DFT-r2SCAN run on Co3NiSi8 (Pm-3m), at 16 GPa finished: density of states within about 0.4 eV of the Fermi level = 0.259 states/eV per atom
DFT-PBEsol run on orthorhombic Cd₂MnO₄ (Fmmm), in the Pb₂MnO₄ lattice (remark: doubtful) finished: density of states within about 0.4 eV of the Fermi level = 0.101 states/eV per atom
DFT-PBEsol run on hexagonal TaMo₂ReS₈ (P6̄m2) finished: density of states within about 0.4 eV of the Fermi level = 0.386 states/eV per atom
PET-MAD-S 1.6 (machine-learned potential) run on tetragonal La₂PdCuSb₄ (P4̄m2), -3% (001) biaxial strain finished: energy relative to the unstrained cell = 13.66 meV/atom, mean in-plane stress, positive in tension = -2.878 GPa
DFT-PBEsol run on cubic germanium selenide, 3 GPa finished: volume = 20.6 Å³ per atom; vs lab value: GeSe (Pnma) at ambient pressure: volume 22.91 Å³/atom (diffraction)
DFT-PBE run on rhombohedral Ta₂Zr₂C₃Si (R3m) finished: density of states within about 0.2 eV of the Fermi level = 0.332 states/eV per atom
DFT-PBE run on ZrV5CN5 (P3m1), -1% biaxial strain in the (0001) plane finished: density of states within about 0.4 eV of the Fermi level = 0.442 states/eV per atom
DFT-PBEsol run on tetragonal HfVO₄ (I4̄m2), ↑↓↑↓ spin stacking of (110) planes finished: volume = 12.2 Å³ per atom
DFT (LDA) run on orthorhombic Al₄B₄N₇As (Pmm2) (remark: doubtful: it includes the strain energy of another functional's geometry) finished: formation energy = -0.78 eV per atom
rev-vdW-DF2 run on HfSi3C2Ge2 (P3m1), at 6 GPa finished: volume = 14.6 Å³ per atom
DFT-PBE run on monoclinic ordered Ge₀.₅Sn₂.₅N₄ (Pm), (001) plane strained biaxially by +3%, remaining dimensions unchanged finished: energy relative to the unstrained cell = 18.56 meV/atom, mean in-plane stress, positive in tension = 6.123 GPa
DFT-r2SCAN run on trigonal Re₂S₂SeTe (P3m1) finished: magnetic moment = 0.14 μB per atom